First-principles data

According to G0W0 with the Bethe-Salpeter equation (from r2SCAN), PbFCl-type CaHBr (remark: estimated for the indirect exciton, with the direct one at 6.25 eV) has a calculated optical bandgap at the G0W0/BSE level of 6.12 eV. At the G0W0 with the Bethe-Salpeter equation (from r2SCAN) level, Rb2Sn(CO3)2 (space group R-3m) (remark: estimated for the indirect exciton, with the direct one at 4.52 eV) shows a calculated optical bandgap at the G0W0/BSE level of 4.28 eV. According to G0W0 with the Bethe-Salpeter equation (from r2SCAN), Al1 H6 K2 Li1 (space group R3̄m, no. 166) (remark: estimated for the indirect exciton, with the direct one at 5.08 eV) has a calculated optical bandgap at the G0W0/BSE level of 4.75 eV. According to G0W0 with the Bethe-Salpeter equation (from r2SCAN), RbCdBr3 (space group P63/mmc) has a calculated optical bandgap at the G0W0/BSE level of 4.50 eV, an energy of the lowest-lying direct excitonic state at the G₀W₀+BSE level of 4.50 eV and a calculated exciton binding energy E_b accounted for in the optical band gap of 0.58 eV. According to G0W0 with the Wannier-Mott model (from r2SCAN), N2 Sr1 Zn2 (space group P3̄m1, no. 164) (remark: with the binding by the Wannier-Mott model) has a calculated optical bandgap at the G0W0/BSE level of 1.62 eV. Experiment gives N2 Sr1 Zn2 (P-3m1) a band gap of 1.6 eV (powder). According to G0W0 with the Bethe-Salpeter equation (from r2SCAN), tetragonal YOCl (space group P4/nmm) has a calculated optical bandgap at the G0W0/BSE level of 6.75 eV, an energy of the lowest-lying direct excitonic state at the G₀W₀+BSE level of 6.78 eV and a calculated exciton binding energy E_b accounted for in the optical band gap of 0.54 eV. According to G0W0 with the Bethe-Salpeter equation (from r2SCAN), MgP2H4 (space group I-4m2) (remark: estimated for the indirect exciton, with the direct one at 4.34 eV) has a calculated optical bandgap at the G0W0/BSE level of 4.18 eV. At the G0W0 with the Bethe-Salpeter equation (from r2SCAN) level, HfNBr (space group Pmmn) shows a calculated optical bandgap at the G0W0/BSE level of 3.18 eV, an energy of the lowest-lying direct excitonic state at the G₀W₀+BSE level of 3.18 eV and a calculated exciton binding energy E_b accounted for in the optical band gap of 0.33 eV. At the G0W0 with the Bethe-Salpeter equation (from r2SCAN) level, Be1 H4 Li2 (space group R3̄, no. 148) shows a calculated optical bandgap at the G0W0/BSE level of 6.22 eV, an energy of the lowest-lying direct excitonic state at the G₀W₀+BSE level of 6.30 eV and a calculated exciton binding energy E_b accounted for in the optical band gap of 1.47 eV. At the G0W0 with the Bethe-Salpeter equation (from r2SCAN) level, alpha-LiGaO₂ (remark: estimated for the indirect exciton, with the direct one at 6.65 eV) shows a calculated optical bandgap at the G0W0/BSE level of 6.43 eV. In experiments on LiGaO2 (orthorhombic, Pna21), the band gap is 5.6 eV. At the G0W0 with the Bethe-Salpeter equation (from r2SCAN) level, Rb2 S3 Si1 (space group C2/m, no. 12) shows a calculated optical bandgap at the G0W0/BSE level of 3.98 eV, an energy of the lowest-lying direct excitonic state at the G₀W₀+BSE level of 4.07 eV and a calculated exciton binding energy E_b accounted for in the optical band gap of 1.16 eV. According to G0W0 with the Bethe-Salpeter equation (from r2SCAN), Ca2 N5 P1 W1 (space group P2, no. 3) (remark: estimated for the indirect exciton, with the direct one at 3.14 eV) has a calculated optical bandgap at the G0W0/BSE level of 2.91 eV.